DFT results

DFT (r2SCAN) gives wolframite NiWO4 (no spin) a cell length a of 4.518 Å, a cell parameter along the b axis of 5.582 Å, a c-axis lattice parameter of 4.898 Å, a ρ_calc of 8.241 g/cm^3 and a nearest-neighbor distance averaged over all atoms of 1.887 Å. In experiments on NiWO4 (P2/c), a = 4.6, b = 5.666, c = 4.912 Å (powder X-ray diffraction, on the paper's own axes).
DFT (r2SCAN) predicts that As1 Bi1 K2 S6 Sn1 (P3) (+3% biaxial strain in the (0001) plane) has a cell length a of 7.034 Å, a c-axis lattice parameter of 7.295 Å, a ρ_calc of 3.576 g/cm^3, a nearest-neighbor distance averaged over all atoms of 2.590 Å, a minimum first-shell coordination distance d_min of As of 2.306 Å and a longest As–neighbour distance in the first coordination sphere of 2.306 Å.
DFT-PBEsol gives Bi1 Ru1 Zr1 (P-62m) (at 2 GPa) a cell length a of 6.883 Å, a c-axis lattice parameter of 4.263 Å, a ρ_calc of 11.43 g/cm^3, a nearest-neighbor distance averaged over all atoms of 2.771 Å, a minimum first-shell coordination distance d_min of Ru of 2.677 Å and a longest Ru–neighbour distance in the first coordination sphere of 3.341 Å.
DFT (r2SCAN) gives Hf1 N5 Nb2 Ti2 (R3m) a cell length a of 3.080 Å, a c-axis lattice parameter of 38.07 Å, a ρ_calc of 8.442 g/cm^3, a nearest-neighbor distance averaged over all atoms of 2.174 Å, a minimum first-shell coordination distance d_min of N of 2.133 Å and a longest N–neighbour distance in the first coordination sphere of 2.227 Å.
DFT (LDA) predicts that Co3 Ge1 Si2 Ti3 (P-6) has a cell length a of 5.962 Å, a c-axis lattice parameter of 3.633 Å, a ρ_calc of 6.670 g/cm^3, a nearest-neighbor distance averaged over all atoms of 2.373 Å, a minimum first-shell coordination distance d_min of Si of 2.286 Å and a longest Si–neighbour distance in the first coordination sphere of 2.564 Å.
DFT (r2SCAN) gives BaCu2O2 (I41/amd) a cell length a of 5.726 Å, a ρ_calc of 5.969 g/cm^3, a nearest-neighbor distance averaged over all atoms of 1.992 Å and a longest Ba–neighbour distance in the first coordination sphere of 2.865 Å. Measurements on BaCu2O2 (I41/amd) find a = 5.722, c = 10.064 Å (diffraction).
PBE+D3(BJ) gives B2 C2 Hg1 Li1 (P-3m1) (at 4 GPa) a cell length a of 2.740 Å, a c-axis lattice parameter of 9.042 Å, a ρ_calc of 7.149 g/cm^3, a nearest-neighbor distance averaged over all atoms of 1.894 Å, a minimum first-shell coordination distance d_min of Hg of 2.740 Å and a longest Hg–neighbour distance in the first coordination sphere of 2.740 Å.
DFT-PBEsol gives Cu3 In7 Ni4 (P3m1) (remark: doubtful) a cell length a of 3.478 Å, a c-axis lattice parameter of 25.46 Å, a ρ_calc of 7.650 g/cm^3 and a nearest-neighbor distance averaged over all atoms of 2.652 Å.
DFT-PBE predicts that Ge2 Si3 Sn1 (P3m1) has a cell length a of 4.059 Å, a c-axis lattice parameter of 10.01 Å, a ρ_calc of 4.048 g/cm^3, a nearest-neighbor distance averaged over all atoms of 2.451 Å, a minimum first-shell coordination distance d_min of Ge of 2.403 Å and a longest Ge–neighbour distance in the first coordination sphere of 2.575 Å.
DFT-PBEsol gives Sr2HfZrO6 (I4/m) a cell length a of 5.726 Å, a c-axis lattice parameter of 8.291 Å, a ρ_calc of 6.609 g/cm^3 and a nearest-neighbor distance averaged over all atoms of 2.173 Å.
DFT-PBEsol gives quartz (SiO2) (P3221) (+3.6% biaxial strain in the (0001) plane) a cell length a of 5.137 Å, a c-axis lattice parameter of 5.431 Å, a ρ_calc of 2.412 g/cm^3, a nearest-neighbor distance averaged over all atoms of 1.622 Å, a minimum first-shell coordination distance d_min of O of 1.622 Å and a longest O–neighbour distance in the first coordination sphere of 1.623 Å. In the lab, unstrained SiO2 (quartz, P3121) shows a = 4.9, c = 5.39 Å. In the lab, unstrained SiO2 (α-quartz, P3121) shows a density of 2.6 g/cm³ (single crystal).
DFT-PBE gives As1 Ga1 In1 Sb1 (P3m1) (-3.6% biaxial strain in the (0001) plane) a cell length a of 4.214 Å, a c-axis lattice parameter of 7.403 Å, a ρ_calc of 5.561 g/cm^3, a nearest-neighbor distance averaged over all atoms of 2.614 Å, a minimum first-shell coordination distance d_min of As of 2.549 Å and a longest As–neighbour distance in the first coordination sphere of 2.666 Å.
DFT (r2SCAN) gives Cd4 Mg2 S3 Se3 (P3m1) a cell length a of 4.206 Å, a c-axis lattice parameter of 20.55 Å, a ρ_calc of 4.385 g/cm^3, a nearest-neighbor distance averaged over all atoms of 2.544 Å, a minimum first-shell coordination distance d_min of S of 2.441 Å and a longest S–neighbour distance in the first coordination sphere of 2.562 Å.
DFT-PBE predicts that Hf2 S1 (P63/mmc) (+1% biaxial strain in the (11-20) plane) has a cell length a of 3.406 Å, a c-axis lattice parameter of 11.93 Å, a ρ_calc of 10.89 g/cm^3, a nearest-neighbor distance averaged over all atoms of 2.646 Å, a minimum first-shell coordination distance d_min of Hf of 2.646 Å and a longest Hf–neighbour distance in the first coordination sphere of 2.654 Å. When unstrained Hf2 S1 (P63/mmc) is measured, a = 3.37, c = 11.79 Å (X-ray diffraction) and the density is 11 g/cm³ (x-ray).
DFT-PBE gives ordered MnSb0.75As0.25 (P-6m2) a cell length a of 3.983 Å, a c-axis lattice parameter of 11.18 Å, a ρ_calc of 7.134 g/cm^3 and a nearest-neighbor distance averaged over all atoms of 2.671 Å.
DFT-PBE predicts that Ag1 Co2 Rh1 (P3m1) has a cell length a of 2.683 Å, a c-axis lattice parameter of 8.694 Å, a ρ_calc of 10.07 g/cm^3 and a nearest-neighbor distance averaged over all atoms of 2.524 Å.